{"formula": "LaSc₂NSe₂", "sg": "P3̄m1", "xc": "MACE-MPA-0 (machine-learned potential)", "average volume per atom [Å³/atom]": 19.4}
{"formula": "Ba₂TiSnSe₆", "sg": "Fm3̄m", "xc": "mBEEF", "E_f [eV per atom]": -1.18}
{"formula": "Ba2SrInO", "sg": "P4/mmm", "xc": "MACE-MPA-0 (machine-learned potential)", "bulk modulus B_0 [GPa]": 34}
{"formula": "MnCu₂Ga", "sg": "P4/mmm", "xc": "BLYP", "remark": "not the ground state", "DOS near E_F (about ±0.2 eV) [states/eV per atom]": 0.688, "mean Fermi velocity ⟨v_F⟩ [10⁵ m/s]": 3.262, "spin polarization around the Fermi energy [%]": -47.41, "maximum spin magnetic moment on a single atom [μB]": 2.771}
{"formula": "BeCdSe₂", "sg": "Pna2₁", "xc": "r²SCAN+D3(BJ)", "effective mass of electrons [m0]": 0.19}
{"formula": "Hf₂Nb₅VS₁₂", "sg": "P1", "xc": "HSE06", "E_f [eV per atom]": -1.25}
{"formula": "Zr₃S₄Te₂", "sg": "P3̄m1", "xc": "r²SCAN+rVV10", "remark": "without LO-TO splitting", "highest Γ-point phonon frequency [cm^-1]": 322}
{"formula": "Lu3YO", "sg": "Pm-3m", "case": "at 0.5 GPa", "xc": "HSE06", "lowest zone-centre optic mode frequency (negative when imaginary) [cm^-1]": 84.43}
{"formula": "Ga₂Al₃N₃P₂", "sg": "R3m", "xc": "r2SCAN", "lowest zone-centre optic mode frequency (negative when imaginary) [cm^-1]": 71.27}
{"formula": "Be₂SSe", "sg": "I4̄2d", "case": "under 16 GPa", "xc": "HSE06", "theoretical lowest direct band-gap energy E_dir [eV]": 3.369}
{"formula": "ZnN₆", "sg": "C2", "case": "-2.4% biaxial strain parallel to (001), zero out-of-plane strain", "xc": "PBEsol", "energy difference ΔE with respect to the unstrained lattice [meV atom⁻¹]": 2.657, "average of the two in-plane principal stresses (tension taken as positive) [GPa]": -1.335}
{"formula": "RbKCaSnO4", "sg": "P2/m", "xc": "PBEsol", "remark": "doubtful", "hole eff. mass (directional harmonic avg.) [m0]": 1.295}
{"formula": "PbBr3", "sg": "C2/m", "case": "+3.38% shear strain between [100] and [010]", "xc": "GW (G₀W₀@HSE06)", "theoretical band gap [eV]": 3.72}
{"formula": "MnIrBr₆", "sg": "R3̄", "xc": "MS1", "remark": "doubtful: it includes the strain energy of another functional's geometry", "E_f [eV per atom]": -0.45}
{"formula": "AuNa2Ag", "sg": "I-4m2", "xc": "RPA@r²SCAN", "remark": "doubtful: it includes the strain energy of another functional's geometry", "ΔE_mix vs. I4/mmm AuAg₃ and I4/mmm AuNa₃ [meV atom⁻¹]": -4.466}
{"formula": "BeHg3S2Se2", "sg": "Fmm2", "case": "-1% biaxial strain in the (001) plane", "xc": "SevenNet-0+D3(BJ) (machine-learned potential)", "lowest zone-centre optic mode frequency (negative when imaginary) [cm^-1]": 21.29}
{"formula": "AgGa2Zn5", "sg": "C2/m", "case": "on the lattice of AgGa2Al5", "xc": "r2SCAN", "DOS near E_F (about ±0.2 eV) [states/eV per atom]": 0.292}
{"formula": "Ga₄SeS₃Te₂", "sg": "Cm", "xc": "PBEsol", "E_f [eV per atom]": -0.55}
{"formula": "Al₄AsS₃", "sg": "I4/mmm", "xc": "PBEsol", "average volume per atom [Å³/atom]": 17.0}
{"formula": "MgMoN₂", "sg": "P6₃/mmc", "case": "-1% uniaxial strain parallel to [0001]", "xc": "AM05", "average volume per atom [Å³/atom]": 9.4, "experiment": "unstrained MgMoN2 (P63/mmc): volume 9.68 Å³/atom (298 K, diffraction)"}
{"formula": "Zn₅S₃Te₂", "sg": "C2", "case": "+1.5% uniaxial strain parallel to [010]", "xc": "PET-OMat-S (machine-learned potential)", "remark": "without LO-TO splitting", "highest Γ-point phonon frequency [cm^-1]": 288}
{"formula": "Ti₅S₄", "sg": "I4/m", "xc": "PBEsol+DMFT", "theoretical band gap [eV]": 0.00}
{"formula": "In₂AlN₃", "sg": "P6₃mc", "xc": "evGW0@r²SCAN", "remark": "doubtful: differences from other cells or methods may come from unequal k-meshes, smearings or other settings", "theoretical lowest direct band-gap energy E_dir [eV]": 1.198}
{"formula": "Ba₂SrRuSe₆", "sg": "R3̄", "xc": "PBEsol+SOC", "net magnetization [μB/atom]": 0.20}